ScInN2 (P3m1, #156), neutral nitrogen self-interstitial (N_i), 36-atom supercell by PBEsol → total spin magnetic moment of the cell 1 μB, highest spin moment of any atom 0.241 μB
WVS2Te2 (P-6m2, #187), antimony atom occupying a tellurium lattice site (Sb_Te), x_Sb = 25% by PBE+D3(BJ) → electronic density of states near the Fermi level (within about 0.4 eV) 0.411 states/eV per atom, degree of spin polarisation around EF -10.20 %, total spin magnetic moment of the cell 0.870 μB, highest spin moment of any atom 0.649 μB
Mg3ZnGe2O8 (P-3m1, #164) by MACE-MPA-0+D3(BJ) (machine-learned potential) → average volume per atom 11.1 Å³ per atom
H-phase Ti2AlC, manganese atom occupying a titanium lattice site (Mn_Ti), site fraction 1/16 by PBEsol → electronic density of states near the Fermi level (within about 0.4 eV) 0.452 states/eV per atom, degree of spin polarisation around EF 5.64 %, total spin magnetic moment of the cell 1.153 μB, highest spin moment of any atom 0.981 μB
MoPb2 (P6422, #181) by EAM (force field) (remark: without LO-TO splitting) → ω_max(Γ) 133 cm-1
(11-20)-oriented GeSi2C2Sn surface (P3m1, #156), d_slab = 3.5 Å by LDA → mean NN distance 1.909 Å, distance between the top and bottom atomic planes of the slab 3.127 Å, minimum interatomic distance 1.760 Å
W2Mo2SeTe7 (Pm, #6), bismuth atom occupying a tellurium lattice site (Bi_Te) (site 5 of 7), site fraction 1/14 by r2SCAN+SOC → electronic density of states near the Fermi level (within about 0.4 eV) 0.316 states/eV per atom
LiSbTe2 (P-3m1, #164), neutral antimony-on-tellurium antisite defect (Sb_Te), 36-atom supercell, referenced to the pure elements by PBEsol (remark: doubtful) → energy of formation 0.87 eV
Sr2ZrTiO6 (I4/m, #87) by PBEsol → theoretical largest spacing between adjacent energy levels near the Fermi level 2.706 eV, theoretical ε(lowest unoccupied) − ε(highest occupied) 2.706 eV
Nb4SiCN2 (I4/mmm) by SCAN (remark: doubtful: it includes the strain energy of another functional's geometry) → formation energy from the elements -0.45 eV atom⁻¹
MoW2O9 (Cmmm, #65) by r2SCAN+rVV10 → formation energy from the elements -2.17 eV atom⁻¹
HfZrBr4Cl4 (P2, #3) by LDA (remark: doubtful) → conduction-band effective mass 3.76 m0
YVO4 (I41/amd), (110) surface, 10.1 Å film by LDA+U → theoretical lowest direct band-gap energy E_dir 2.859 eV; vs measured: bulk YVO4 (I41/amd): band gap = 3.5 eV (host of activated phosphor)
InSb3Te6 (Cm, #8) by rev-vdW-DF2 → average volume per atom 32.3 Å³ per atom
Ta4NbC5 (C2/m) by PET-OMAD-S (machine-learned potential) → average volume per atom 11.0 Å³ per atom
BaCd2P2 (P-3m1), (11-20) surface, 4.5 Å film by PBEsol → theoretical lowest direct band-gap energy E_dir 1.076 eV; vs measured: bulk BaCd2P2 (P-3m1): band gap = 1.51 eV (extrapolated with Varshni's formula, for 0 K, by photoluminescence)
delta-AuSn (P63/mmc), (11-20) surface, 8.6 Å film by rev-vdW-DF2 → workfunction 4.60 eV
face-centered cubic Al by optB88-vdW → Voigt-Reuss-Hill Poisson ratio ν_VRH 0.373, vL (polycrystal) 5.949 km/s, polycrystalline transverse sound velocity 2.677 km/s, ΘD (elastic) 351.9 K; vs measured: Poisson's ratio = 0.34, longitudinal speed of sound = 6.42 km/s (298 K), transverse speed of sound = 3.04 km/s (298 K), Debye temperature = 428 K (compiled low-temperature limit)
rutile WO2 by r²SCAN → electronic density of states near the Fermi level (within about 0.2 eV) 0.279 states/eV per atom
RuIr2Si6 (P-3m1, #164), neutral ruthenium-on-silicon antisite defect (Ru_Si) (next to 4 Ir), 36-atom supercell by LAK → electronic density of states near the Fermi level (within about 0.4 eV) 0.392 states/eV per atom
(110)-oriented NaYAgIn surface (P4mm, #99), d_slab = 10.3 Å by r²SCAN (remark: doubtful: it includes the strain energy of another functional's geometry) → E_surf 0.66 J m⁻²
CoPtGeSi (Pmn21, #31) by PBEsol → average volume per atom 13.9 Å³ per atom
WTe2, In substituting for W in a sheet, 25% In by PBE → theoretical ε(lowest unoccupied) − ε(highest occupied) 0.000 eV
SnSi5C6 (P31m), neutral H interstitial, 36-atom cell by PBE (remark: doubtful: the moment doesn't fit the electron count, so bands are partly filled on this k-mesh) → total spin magnetic moment of the cell 0.561 μB, highest spin moment of any atom 0.109 μB